Calculations on the gas-phase dissociative ionization e⁻ + Ge(NHMe)4 → Ge(NHMe)3 + NHMe⁺ (rearranged) + 2 e⁻ with r2SCAN-D4//ωB97X-D3(BJ) (remark: not checked against measurements) yield a thermodynamic threshold (T = 0 K) of 9.23 eV.

Calculations on F on the O site at the 180° ferroelectric domain wall on the (100) plane in tetragonal PbTiO3 (coherently strained on SrTiO3, defect in the +1 charge state at (0.5, 0.5, 0) of the non-polar reference cell, areal defect density on the wall 1/65 Å⁻², flat-wall migration) with r2SCAN on r2SCAN+rVV10 geometries (remark: not checked against measurements) yield a domain-wall motion barrier without the defect, for the same wall area of 0.331 eV.

Calculations on interstitial C (C(i)) in rutile GeO2 (space group P42/mnm) (at the energy minimum of the migration path) with HSE06 (remark: not checked against measurements) yield a lowest principal value of the elastic dipole tensor for q = +4, EF = E_VBM (positive = expansive) of 12.8 eV, a middle eigenvalue of the elastic dipole tensor, charge state +4, EF at the valence band maximum (positive for lattice expansion) of 18.8 eV and a P_max(q = +4, EF = E_VBM), largest eigenvalue of the elastic dipole tensor (positive = expansion) of 35.5 eV.

Calculations on V6Si5 (space group Ibam) with RPBE//rev-vdW-DF2 yield a heat of formation of -0.53 eV per atom. When it is measured, the formation enthalpy is -557 kJ/mol (give or take 0.021).

Calculations on the gas-phase dissociation InMe2(OCH2CF3) → InMe2 + OCH2CF3 with B2GP-PLYP-D3(BJ)//ωB97X-D3(BJ) (remark: not checked against measurements) yield a bond dissociation energy at 0 K of 3.75 eV.

Calculations on the gas-phase dissociative ionization e⁻ + ZnCl2(OMe2) → ZnCl2⁺ + Me2O + 2 e⁻ with ωB97M-V//ωB97X-D3(BJ) (remark: not checked against measurements) yield a thermodynamic threshold (T = 0 K) of 12.46 eV.

With HSE06-D3//r2SCAN+rVV10, we obtain for SiH2I2 adsorbed on bare Ge(100), with buckled dimers (p(2×2)) (coverage 0.78 per nm², reacted: split into SiH2I (on Ge) and I (on Ge), 1 I-Si bond opened) (remark: the same calculation in r2SCAN+rVV10 missed its lab check) an adsorption energy of the reacted state relative to the gas-phase molecule (negative if exothermic) of -2.65 eV.

With r2SCAN+rVV10, we obtain for t-phase Hf0.5Zr0.5O2 (space group P42/nmc) with 12.5 cation% Lu and 12.5 cation% Nb (σ = 0, single SQS configuration, Hf12Zr12Lu4Nb4O64) (remark: this method missed its lab check) a relative energy (polar Pca2_1 phase = 0) of 8.7 meV per formula unit.

With r²SCAN, we obtain for off-center B on the Ni site in NiSi (space group Pnma) a ΔV_rel, 192-site supercell of 1.6 Å3, a shortest defect–Si distance of 2.00 angstrom, a distance of the B defect atom from the centre of its site of 0.72 angstrom and a Bader charge of the B defect atom of -1.94 e.

Calculations on the gas-phase dissociative electron attachment e⁻ + PH(OMe) → PH⁻ + OCH3 with CCSD(T)//ωB97X-D3(BJ) (remark: not checked against measurements) yield a thermodynamic threshold (T = 0 K) of 2.35 eV.

Calculations on Sc on Ga's site next to a vacancy of N in wurtzite GaN (space group P63mc) (net spin 0 μB at charge +3 and 1 μB at charge +2, in a metastable form at charge +2) with r²SCAN (remark: the pair isn't bound at some charges; one charge would lose its carrier to a band; this method missed its lab check) yield a triple donor level (+3/+2) above Ev of -0.21 eV and a triple donor level (+3/+2) below Ec of 2.57 eV.

With PBE0-D3(BJ)//ωB97X-D3(BJ), we obtain for the gas-phase dissociative electron attachment e⁻ + In(C5Me5)Me → In(C5Me5)⁻ + CH3 (remark: not checked against measurements) a thermodynamic threshold (T = 0 K) of 0.46 eV.

With ωB97M-V/C-PCM//B3LYP-D4, we obtain for the aqueous cleavage of the Si-N bond of Si(NH2)2(OH)-NHSiH3 (a cluster model of silicon nitride) by NH2OH (by its O) (1 M etchant, 3 more waters treated explicitly, associative channel) (remark: this method missed its lab check; in ωB97M-V/SMD it lies below a neighboring minimum, so is no barrier from that side) a Gibbs free energy of the second transition state (H transfer) relative to the separated reactants at 25 °C of 33.0 kJ mol⁻¹.

With r²SCAN, we obtain for Cu interstitial in a-Al2SiO5 (charge state +1, averaged over the lowest-energy site in each cell) (remark: this method missed its lab check; a learned potential made the glass) a first-neighbour distance of the Cu atom of 1.86 angstrom.

Calculations on Hf single atom on pristine 1T-phase SnS2 monolayer, free-standing with r2SCAN+rVV10 (remark: this method missed its lab check; may not be converged) yield an adsorption energy at the most stable site, relative to the isolated atom (positive = bound) of 9.10 eV, an ETS (through-sheet penetration, free atom = 0) of -5.17 eV, an adsorption energy at the most stable site relative to bulk Hf, negative if more stable than the bulk of -2.41 eV and an energy change on moving one Hf atom from the bulk to the transition state for crossing the sheet of 1.52 eV.

Calculations on the reaction Sb (second layer) + Si (top layer) → Sb (top layer) + Si (second layer) (direct exchange between the top two layers; the two bonded atoms swap places directly, with no adatom or vacancy to help) on clean Si(001)-2×1 with −1.5% in-plane biaxial strain (2.29 nm² surface cell) with rev-vdW-DF2//r2SCAN+rVV10 (remark: not checked against measurements) yield an activation energy of 0.49 eV and an activation energy of the reverse reaction of 1.70 eV.

Calculations on Ru(hfac)2 adsorbed on Ru(0001) (hfac: hexafluoroacetylacetonate) with rev-vdW-DF2 yield a minimum Ru-Ru bond length between adsorbate and surface of 2.52 angstrom, a closest O(ads)–Ru(surf) contact of 2.07 angstrom, a closest C(ads)–Ru(surf) contact of 2.17 angstrom, a longest Ru–O bond in the adsorbed species of 2.10 angstrom, a longest O–C bond in the adsorbed species of 1.42 angstrom and a longest C-C bond length in the adsorbate of 1.53 angstrom.

With r2SCAN+rVV10, we obtain for the reaction Si-N + NH3 → Si-NH2 + H-N of one molecule with one Si-N bond in amorphous hydrogenated silicon nitride (SiN:H) with 20 atomic percent hydrogen (simulation cell Si44N62H26) (in the pristine host without the molecule, for one 1.71 Å bond chosen as representative, with 4 N around the target Si and 3 Si around the leaving N, at 111° and 131° to the bond) (remark: the glass is a bond-switching model) a net atomic charge on the attacked Si (Bader) of 3.09 e and a net atomic charge of the leaving N from Bader analysis of -2.32 e.

Calculations on the reaction Ni(iPr-amd)2* → Ni(iPr-amd)* + iPr-amd* on Ni-terminated δ-Ni2Si(100) (axes b < a < c) (iPr-amd: N,N'-diisopropylacetamidinate) with rev-vdW-DF2 (remark: DFT didn't follow the whole path) yield a length of the breaking Ni-N bond in the transition state of 3.41 angstrom, a TS imaginary mode frequency with a frozen slab (absolute value) of 12 1/cm, a total net Bader charge of the adsorbed species in the TS geometry of -0.50 e and a zero-point energy contribution to the forward activation barrier of -0.04 eV.

Calculations on the gas-phase reaction TiMe(NMe2)3 → TiMe(NMe2)2 + NMe2 with PBE0-D3(BJ) (remark: not checked against measurements) yield a bond dissociation enthalpy at 298 K of 325.3 kJ mol⁻¹ and a molar reaction entropy Δ_rS_m at 298 K and 1 bar of 214 J/(mol K).

Calculations on Mn on Cu's site at the extrinsic stacking fault on (111) in Cu (space group Fm-3m) with r²SCAN (remark: this method missed its lab check) yield a change in fault energy per 1% of sites, estimated for a dilute random solid solution of -1.2 mJ/m².

With HSE06 ΔSCF on r2SCAN geometries, we obtain for an O atom (neighbours Zn at 1.97 Å (which has 4 O), In at 2.09 Å (5 O), In at 2.20 Å (6 O), In at 2.20 Å (6 O)) in amorphous In-Ga-Zn oxide (In:Ga:Zn = 10:1:1) (defect-free, quenched sample 2) (remark: not checked against measurements; a learned potential made the glass) a ΔEB(O 1s) with respect to the pristine-film O average of 0.65 eV.

Calculations on an O atom (bonded to 2 In, 1 Ga and 1 Zn; 3.09 Å from the defect) at an O vacancy (charge 0; the missing O was bonded to 1 In and 2 Ga; nearest metals Ga at 1.5 Å, In at 1.7 Å, Ga at 2.9 Å, In at 3.0 Å and Zn at 3.2 Å) in amorphous indium gallium zinc oxide with an atomic ratio of In:Ga:Zn = 4:2:3 with r²SCAN (remark: such values missed their lab check; a learned potential made the glass; the sign means little, as η is near 1) yield a C_Q(¹⁷O) of 3.04 MHz and an EFG asymmetry parameter η of 0.96.

Calculations on a free-standing (010) film of 2 cation layers cut from polar orthorhombic (Pca21) Hf0.5Zr0.5O2 (polar axis c, Hf and Zr in alternate planes, with 2 H2O taken up on each face per 27 Å² cell) with r2SCAN+rVV10 (remark: not checked against measurements; sensitive to the arrangement of H; the k-mesh can miss a band edge) yield an ionisation potential averaged over the two faces of 7.15 eV, an average electron affinity (EA) of the top and bottom surfaces of 2.06 eV and a theoretical VBM–CBM gap (counting any surface states) of 5.09 eV.